{"formula": "PdNiSi2", "sg": "Pmn21", "xc": "PBE", "lattice parameter a [Å]": 3.408, "lattice parameter b [Å]": 5.435, "lattice constant c [Å]": 5.921, "theoretical density [g/cc]": 6.701, "nearest-neighbor distance averaged over all atoms [Å]": 2.357, "minimum interatomic distance [Å]": 2.357}
{"formula": "monoclinic VSeO4", "sg": "P2_1/c", "xc": "PBEsol", "lattice parameter a [Å]": 3.935, "lattice parameter b [Å]": 9.816, "lattice constant c [Å]": 7.967, "lattice parameter β (conventional cell) [°]": 99.59, "measured": "a = 4.017, b = 9.788, c = 8.001 Å (on the paper's own axes)"}